We ran r2SCAN+rVV10 on IrRh (space group P4/mmm) and found that its basal-plane ρλ is 3.628 10⁻¹⁶ Ω m² and its ρλ along the c-axis is 3.772 10⁻¹⁶ Ω m².
We ran PET-OMat-S+D3(BJ) (machine-learned potential) on beta-gallium monoselenide (space group P63/mmc) (+1.5% uniaxial strain parallel to [1-100]) and found that its wavenumber of the lowest-lying optical phonon at the Brillouin zone centre (negative if imaginary) is 17.82 cm-1.
We ran MS2 on A15 Nb3Ir and found that its density of states within about 0.2 eV of the Fermi energy is 0.621 states/eV per atom.
We ran OFR2 on NbNi5 (space group F-43m) (6 GPa) and found that its density of states within about 0.2 eV of the Fermi energy is 0.722 states/eV per atom.
When scheelite-type SrMoO4 (space group I41/a) (+0.75% biaxial strain in the (001) plane) is calculated with DFT (PBEsol), the mean atomic volume is 14.5 Å^3/atom. Experimentally, unstrained SrMoO4 (I41/a) has a volume of 14.71 Å³/atom (diffraction).
We ran SevenNet-0 (machine-learned potential) on Ta4VC2N3 (space group P3m1) and found that its formation energy from the elements is -0.66 eV atom⁻¹.
We ran r2SCAN+D4 on In2PSb (space group P3m1) (remark: doubtful: it includes the strain energy of another functional's geometry) and found that its formation energy from the elements is -0.22 eV atom⁻¹.
We ran MACE-MPA-0 (machine-learned potential) on ScZn2SbO6 (space group R3) and found that its mean atomic volume is 11.5 Å^3/atom.
When TiNb2Fe2Pd (space group I4mm) is calculated with DFT (PBEsol), the longitudinal sound speed in the polycrystalline material is 5.896 km/s, the transverse sound velocity vt of the polycrystalline aggregate is 2.838 km/s and the elastic-constant Debye temperature TD is 393.5 K.
When In2AlAsSb2 (space group P3m1) is calculated with r2SCAN meta-GGA (remark: without LO-TO splitting), the top zone-centre optical mode is 344 cm-1.
When BaCdBiF (space group P4/nmm) is calculated with DFT (PBEsol) (remark: doubtful: the cell is unstable against strain in DFT), the elastic modulus C11 is 88.97 GPa, the elastic modulus C12 is 20.35 GPa, the elastic modulus C13 is 29.83 GPa, the elastic modulus C33 is 43.23 GPa and the elastic modulus C44 is -54.06 GPa.
When gallium orthoniobate (space group Pnc2) is calculated with HSE06 hybrid DFT, the calculated VBM–CBM gap is 4.72 eV.